Simulation summary

PBEsol run on HfNi2Si2 [I4/mmm], on the lattice of TiNi2Si2 finished: lowest optical-branch frequency at the BZ center (negative for an imaginary mode) = 150.3 1/cm
PET-OMat-S (machine-learned potential) run on Sr3CaO4 [Pm-3m], -1% uniaxial strain along [001] finished: mean atomic volume = 16.7 Å^3/atom
PET-OMAD-S (machine-learned potential) run on BaMg [Pm-3m] finished: polycrystalline P-wave velocity = 2.942 km s⁻¹, isotropic aggregate V_S = 1.701 km s⁻¹, Debye temperature from elastic constants = 165.5 K
LAK run on AuCu3 [P6_3/mmc] finished: DOS near E_F (about ±0.2 eV) = 0.311 states/eV per atom
LDA+U run on DyIrSi3 [I4mm] finished: DOS near E_F (about ±0.2 eV) = 0.336 states/eV per atom, spin polarisation near the Fermi level = -18.78 %, largest on-site spin moment = 4.912 μ_B; vs measured: ordered moment 8.7 μB (for Dy, average moment, incommensurate modulated structure, 161Dy Mossbauer)
HSE06 run on KYIn2Br6 [R3] finished: bulk elastic modulus = 12 GPa
PET-OMAD-S (machine-learned potential) run on BaTeSe2 [P4mm], +1% biaxial strain in the (001) plane finished: mean atomic volume = 30.6 Å^3/atom
HSE06 run on Sr6S5Te [C2/m] finished: mean atomic volume = 29.1 Å^3/atom
PET-OMat-S (machine-learned potential) run on Cd2HgSTe2 [P3m1] finished: elastic stiffness constant C44 = 12.71 GPa, polycrystalline Poisson's ratio ν (Hill average) = 0.334, polycrystalline P-wave velocity = 3.075 km s⁻¹, isotropic aggregate V_S = 1.534 km s⁻¹, Debye temperature from elastic constants = 159.8 K
Hartree-Fock run on GaBr2I [P-1], at 2 GPa finished: calculated band gap = 10.13 eV
GAM run on HgPb3Se4 [P-43m] finished: frequency of the highest optical mode at Γ in the computed cell = 125.8 1/cm
MGGAC run on Sr3In4O9 [R32] finished: calculated band gap = 2.51 eV
r²SCAN run on MgSiO3 post-perovskite [Cmcm], +2% uniaxial strain along [010] finished: lattice constant a = 2.683 Å, unit cell dimension b = 9.261 Å, c-axis lattice parameter = 6.624 Å, calculated density = 4.051 g cm⁻³, mean nearest-neighbour distance = 1.848 Å, min. Mg–1NN distance = 2.041 Å; vs measured: unstrained MgSiO3 (enstatite, Pbca): density 3.209 g/cm³ (298 K, specific gravity)
HISS run on Ba2MgInAu4Zn4 [C2/m] finished: mean atomic volume = 23.2 Å^3/atom
r²SCAN run on RbO3Cl [R3m] finished: calculated density = 3.277 g cm⁻³, mean nearest-neighbour distance = 1.805 Å, lattice constant a = 6.066 Å, c-axis lattice parameter = 8.060 Å, ⟨d_NN⟩ (Rb site, 19-fold coordination) = 3.392 Å; vs measured: density 3.19 g/cm³ (298 K), a = 6.089, c = 8.174 Å (298 K, X-ray powder diffraction)
r²SCAN run on MgIr2ZnGa2 [P-3m1] finished: basal-plane resistivity due to electron-phonon scattering at room temperature = 15.99 μΩ·cm, ρ_c (phonon-limited, 300 K) = 34.81 μΩ·cm, electron-phonon mass enhancement parameter λ = 0.563, electronic mean free path ℓ at room temperature = 6.241 nm
r²SCAN run on Mg2ZnO3 [P4/nmm] finished: calculated lowest direct band-gap energy E_dir = 3.946 eV
PET-OMat-S (machine-learned potential) run on RbCsAgAu3P2 [Cm] finished: isotropic aggregate V_S = 0.799 km s⁻¹, Debye temperature from elastic constants = 83.29 K
LDA run on CaNi2AgZn2 [P-3m1] finished: mean atomic volume = 15.6 Å^3/atom
PET-MAD-S 1.6+D3(BJ) (machine-learned potential) run on Na3LuF6 [R3] finished: mean atomic volume = 13.8 Å^3/atom
r²SCAN run on La2CoSn [R3m], +1.6% biaxial strain in the (11-20) plane finished: lowest optical-branch frequency at the BZ center (negative for an imaginary mode) = 84.19 1/cm
LDA run on AlVO4 [Cmcm] finished: static dielectric constant ε_0 = 9.0
mBEEF run on Mn2CoGa [F-43m], +2.4% biaxial strain in the (001) plane finished: DOS near E_F (about ±0.2 eV) = 0.368 states/eV per atom, Fermi velocity averaged over the Fermi surface = 4.801 10⁵ m/s, spin polarisation near the Fermi level = 26.25 %, largest on-site spin moment = 3.642 μ_B, ΔE vs. the undeformed cell = 3.423 meV/atom, avg. in-plane stress (+ = tension) = 1.627 GPa
BLYP run on Na3As-type Na3P finished: heat of formation = -0.50 eV atom⁻¹; vs measured: formation enthalpy -32 kcal/mol (Na3As type)